Simulation summary

monoclinic WMo3S6Se2 (space group Pm, #6), +1% [010] uniaxial strain, lateral dimensions fixed; PBE0@PBE; calculated E_gap 1.98 eV
trigonal YMoSe3 (space group P3m1, #156), uniaxial strain ∥ [11-20]: +1.5%; PBE+D3(BJ); near-Fermi-level density of states (DOS, window half-width ≈ 0.2 eV) 0.506 states/eV per atom; spin polarization ratio near the Fermi energy -1.08 %; maximum atom-resolved spin moment 1.098 Bohr magnetons; strain energy 0.859 meV atom⁻¹; axial stress under uniaxial loading (tensile positive) 0.635 GPa
orthorhombic Ag2PdO2 (space group Immm, #71), under biaxial strain of +3.6% in the (001) plane, other dimensions fixed; DFT-PBE; mean distance to the closest neighbouring atom 2.193 Å; shortest center-to-vertex distance in the Pd coordination polyhedron 2.078 Å; largest Pd–ligand distance in the first coordination shell 2.078 Å
trigonal Se, +0.8% equibiaxial strain in (0001); r2SCAN+D3(BJ); calculated minimum vertical band gap 0.819 eV [expt.: unstrained Se (P3221): smallest direct gap = 1.95 eV (at an unstated temperature)]